First-principles data

[RPBE] zincblende CdS (F4̄3m): volume = 27.1 Å³/atom; vs measured: volume = 24.81 Å³/atom (diffraction)
[optB88-vdW] cubic RbCaF₃: energy of formation = -3.71 eV/atom
[r2SCANh] ZrMo₂ Laves phase: isotropic shear modulus = 64.8 GPa, isotropic Young's modulus = 176 GPa, isotropic Poisson's ratio = 0.356, elastic constant C11 = 277 GPa, elastic constant C12 = 167 GPa, elastic constant C13 = 167 GPa; vs measured: shear modulus = 66.1 GPa (longitudinal and transverse sound velocities)
[BLYP] alpha-ThSi2-type LaSi₂: lattice constant a = 4.498 Å, lattice constant c = 13.822 Å; vs measured: a = 4.272, c = 13.72 Å (ThSi2 type)
[vdW-DF3-opt2] perovskite KCuF₃ (I4/mcm): lattice constant a = 5.801 Å, lattice constant c = 7.883 Å; vs measured: a = 5.855, c = 7.846 Å (tetragonal perovskite, 295 K)
[rev-vdW-DF2] Be₄B (P4/nmm): energy of formation = -0.03 eV/atom; vs measured: formation enthalpy = -18.8 kcal/mol (298 K)
[LAK] rocksalt HfN: lattice constant a = 4.558 Å; vs measured: a = 4.51 Å (cubic, combustion-synthesized powder)
[vdW-DF2] LuPd3 (Pm-3m): volume = 18.7 Å³/atom; vs measured: volume = 16.43 Å³/atom (diffraction)